First-principles data

HSE06@PBE predicts that a sheet of WMoTe4 has a valence band maximum below the vacuum level of 4.9 eV.
GGA-PBEsol gives monoclinic ZrW2MoN4 (P2/m, No. 10) (biaxially strained by -3% in the (001) plane) a longest center-to-vertex distance in the Zr coordination polyhedron of 2.229 angstrom and an out-of-plane strain normal to (001) of 1.587 %.
r²SCAN+rVV10 predicts that a sheet of TiVSnS6 has a N(E) within ~0.2 eV of EF of 0.469 states/eV per atom.
SCAN gives tetragonal SnCuPF (P4/mmm, No. 123) (remark: doubtful: it includes the strain energy of another functional's geometry) a ΔEf of -0.7 eV/atom.
GGA-PBE gives ferroelectric lithium niobate (R3c, No. 161) a cell volume per atom of 11 Å³ per atom. In experiments on it, the volume is 10.62 Å³/atom (diffraction).
GFN1-xTB (tight binding) gives In4P3As (R3m) (+1% biaxial strain in the (0001) plane) a ΔE vs. the undeformed cell of 1.804 meV per atom and a mean in-plane stress σ∥ (positive = tensile) of 1.074 GPa.
rigid-ion Morse (force field) gives trigonal TiO2 (titanium dioxide) (P3_121, No. 152) a G_VRH of 17.83 GPa, an E_VRH of 49.85 GPa, an elastic constant C11 of 111.8 GPa, an elastic constant C12 of 56.80 GPa, an elastic constant C13 of 72.13 GPa and an elastic constant C33 of 111.2 GPa. When TiO2 (rutile, P42/mnm) is measured, the Young's modulus is 283 GPa (ceramic). When TiO2 (tetragonal) is measured, the shear modulus is 113 GPa (293 K, polycrystal average from single-crystal data).
GGA-PBEsol gives NiCoSi2 (P4/mmm) a N(E) within ~0.2 eV of EF of 0.530 states/eV per atom, a mean Fermi velocity ⟨vF⟩ of 4.141 10⁵ m/s, a direction-averaged ωp of 5.392 eV, a bare in-plane plasma frequency ωp,ab of 5.550 eV, a Drude plasma frequency for light polarized along c of 5.061 eV and an orientation-averaged ρλ product of 8.824 10⁻¹⁶ Ω m².
r²SCAN gives chalcopyrite MgSiN2 (I-42d) a direction-averaged optical dielectric constant of 4.167.
GGA-PBE gives trigonal Ba2SrZr2SnO9 (P3m1, No. 156) (P = 16 GPa) a relative change in volume ΔV/V0 of -8.529 %.
PBE+U gives orthorhombic Rb2NiF5 (Cmcm, No. 63) a magnetic moment per atom of 0.1 μB/atom.
GGA-PBEsol predicts that InGaAl2SbAs3 (Pm) (at 2 GPa) has a cell volume per atom of 25 Å³ per atom.
GGA-PBE predicts that rhombohedral PbZnS2 (R3m, No. 160) has an average electron effective mass of 0.46 mₑ.
LDA predicts that SrFeO2 (P4/mmm) (spins ferromagnetic) has a cell length a of 3.760 angstrom, a unit-cell parameter c of 3.473 angstrom, a ρ of 5.935 g/cm³ and an average nearest-neighbour interatomic distance of 2.050 angstrom. Experimentally, SrFeO2 (P4/mmm) has a = 3.991, c = 3.475 Å (295 K, synchrotron powder X-ray diffraction).
r²SCAN predicts that trigonal AgCuSn2 (P-3m1, No. 164) has a N(E) within ~0.2 eV of EF of 0.344 states/eV per atom and a mean Fermi velocity ⟨vF⟩ of 10.58 10⁵ m/s.
GGA-PBEsol predicts that MnFe2Ni9 (P4/mmm) has a cell length a of 3.496 angstrom, a unit-cell parameter c of 10.49 angstrom, a ρ of 8.997 g/cm³, an average nearest-neighbour interatomic distance of 2.457 angstrom, a distance from manganese to the closest atom in its first coordination shell of 2.472 angstrom and a longest center-to-vertex distance in the Mn coordination polyhedron of 2.496 angstrom.